Computed values

formula  space group  system  functional  mean atomic volume [Å3/atom]  experiment
Li2Ag  R3m  -  rev-vdW-DF2  18  -
Ga5BN6  R3  -  GFN1-xTB (tight binding)  11  -
NbO2  Pbca  +1% biaxial strain in the (001) plane  MACE-MPA-0 (machine-learned potential)  11  unstrained NbO2 (I41/a): volume = 11.72 Å³/atom (diffraction)
strontium bismuth niobium oxide Sr2BiNbO6  I4/m, tetragonal  -  MACE-MPA-0+D3(BJ) (machine-learned potential)  15  -